DFT results

Compound	Symmetry	observed	Method	Volume [Å³ per atom]
ZrSnF6	P2/c	volume = 13.83 Å³/atom (295 K, diffraction)	r²SCAN+rVV10	13